Calculated properties

PET-OMAD-S (machine-learned potential) run on lead niobate (R3, #146) finished: volume = 13.6 Å³ per atom [measured: PbNb2O6 (R3m): volume = 13.62 Å³/atom (diffraction)]